LaPt (space group Cmcm) / r2SCAN meta-GGA / phonon-limited resistivity at 300 K along the best direction 13.75 μΩ cm
ScO2 (space group C2/m, No. 12) / r2SCAN meta-GGA / electronic permittivity by r2SCAN 4.48
Y12Co6Al (space group Im-3, No. 204) / r2SCAN meta-GGA / density 5.25 g/cm³ / energy above competing phases 19 meV/atom / cohesive energy 4.40 eV/atom / states at Fermi level 0.74 per eV per atom
Ba2BiO4 (space group I4/mmm, No. 139) / r2SCAN meta-GGA / volume 18.4 Å³/atom
Zr4ON3 (space group Cmmm, No. 65) / r2SCAN meta-GGA / net moment 0.00 μB/atom
In3Se2S2 (space group C2/m) / r²SCAN+rVV10 / plasma frequency along a 1.87 eV / plasma frequency along b 4.12 eV / plasma frequency along c 4.13 eV / highest plasma frequency of any direction 4.13 eV
Sr2Ge3O8 (space group C2/m) / r²SCANh / electronic permittivity 3.29 / lowest optical vibration at Γ 67 cm⁻¹ / highest vibration at Γ, with the longitudinal shift 753 cm⁻¹
MgSnSb2 (space group I-42d) / r²SCAN+rVV10 / density 4.68 g/cm³ / energy above competing phases 22 meV/atom / cohesive energy 2.91 eV/atom
Er2Te4O11 (space group C2/c, No. 15) / HSE06 hybrid DFT / volume 14.4 Å³/atom; vs lab value: volume 14.23 Å³/atom (diffraction)
La2Bi2O7 (space group Fd-3m, No. 227) / r2SCAN meta-GGA / width of the clear window above the lowest plasmon 1.41 eV / width of the hyperbolic range of photon energy 0.00 eV / chroma C* 13 / lightness L* 52 / redness a* -12 / yellowness b* 5
GaGeO3 (space group P-31m) / r2SCAN meta-GGA / lattice thermal conductivity along a at 300 K by the Boltzmann equation in r2SCAN 30.10 W/(m K) / lattice thermal conductivity along b at 300 K by the Boltzmann equation in r2SCAN 30.10 W/(m K) / lattice thermal conductivity along c at 300 K by the Boltzmann equation in r2SCAN 20.20 W/(m K) / free path beyond which half of the heat is carried at 300 K by the Boltzmann equation in r2SCAN 186.1 nm / mean lattice thermal conductivity with one isotope of each element at 300 K by the Boltzmann equation in r2SCAN 27.34 W/(m K) / share of the heat-carrying phonons' scattering that is by four-phonon collisions at 300 K by the Boltzmann equation in r2SCAN 2.8 %
Y6C3Te2 (space group P-3m1) / rev-vdW-DF2 / volume 22.3 Å³/atom
TlSbF6 (space group R-3), (12-32) surface / r²SCAN+rVV10 / surface energy 0.26 J/m2
Co3Ni8 (space group C2/m, No. 12) / r²SCAN, with independent particles / film's extinction coefficient k at 193 nm 1.89 / film's refractive index n at 193 nm 1.66 / thickness for an optical density of 3 at 193 nm 57 nm
Sc2GaTe (space group Cmcm) / r2SCAN meta-GGA / shear modulus 43 GPa / Young's modulus 107 GPa
ordered CdTe0.5Se0.5 (space group P-4m2, No. 115) / r²SCAN+rVV10, averaged at 300 K / mean hole mass 0.60 mₑ
Cu8Si (space group I4/mmm) / isotropic Eliashberg theory in r²SCAN / superconducting temperature by isotropic Eliashberg theory 0.0 K
NaCl-type YP / r²SCAN+rVV10 / density 4.38 g/cm³ / energy above competing phases -271 meV/atom / cohesive energy 5.83 eV/atom / states at Fermi level 0.08 per eV per atom; vs lab value: density 4.32 g/cm³ (X-ray), cohesive energy 1051 kJ/mol (heats of formation)
Mn2VO5 (space group Pnma, No. 62), temperature: 300, grain: 50 / Boltzmann equation in r²SCAN+U / mean width of the phonons, as a share of their frequency, at 300 K by the Boltzmann equation in r2SCAN+U 3.42 % / share of the lattice thermal conductivity that is tunnelling between modes at 300 K by the Boltzmann equation in r2SCAN+U 24.17 %
Cu2Te (space group C2/m, No. 12), temperature: 40 / Boltzmann equation in r²SCAN+rVV10 (remark: without scattering by electrons; metallic, and in good metals electrons carry most of the heat; the lattice part leaves out scattering by electrons, so may be too high) / mean lattice thermal conductivity at 40 K by the Boltzmann equation in r2SCAN 19.50 W/(m K) / lattice thermal conductivity in its worst direction at 40 K by the Boltzmann equation in r2SCAN 8.93 W/(m K) / ratio of the best direction's lattice thermal conductivity to the worst's at 40 K by the Boltzmann equation in r2SCAN 2.83
Cd2ZnSe2S (space group Cmc2_1, No. 36) / r²SCAN+rVV10 / volume 25.0 Å³/atom
Cu2GaAlSe2S2 (space group C2, No. 5) / r2SCAN meta-GGA / shear modulus 35 GPa / Young's modulus 91 GPa
Sm4O4Se3 (space group Amm2, No. 38) / r²SCAN+rVV10 / volume 18.9 Å³/atom; vs lab value: volume 19.02 Å³/atom (293 K, diffraction)
FeV2O6 (space group C2/m, No. 12) / HSE06 hybrid DFT (remark: the magnetic order is undecided) / largest atomic moment 3.38 μB / magnetisation 0.39 T
AgGa2AsSe2 (space group I-4m2) / r²SCAN's bands fitted to HSE06's (with spin-orbit coupling) / band gap of the bands used, in HSE06 with spin-orbit coupling 0.80 eV
Sc3AlSi2 (113) surface (space group Cmcm, No. 63) / r2SCAN meta-GGA / work function 4.10 eV
GdCo3ZnB (space group P6/mmm, No. 191) / r2SCAN meta-GGA / volume 12.8 Å³/atom
Nb2Te (space group P4/nmm, No. 129) / isotropic Eliashberg theory in PBEsol, with spin-orbit coupling / superconducting temperature by isotropic Eliashberg theory, with spin-orbit coupling 9.9 K
MnRhSb6 (010) surface (space group C2/m, No. 12) / r2SCAN meta-GGA / work function 4.69 eV
AgCu2PS4 (space group Pmn2_1, No. 31) / r2SCAN meta-GGA / energy of formation -0.34 eV/atom
BaAgZn (0001) surface (space group P-6m2, No. 187) / r2SCAN meta-GGA / surface energy 0.63 J/m2
La2RhZn16 (space group R3m) / r2SCAN meta-GGA / density 7.69 g/cm³ / energy above competing phases 9 meV/atom / cohesive energy 2.27 eV/atom / states at Fermi level 0.42 per eV per atom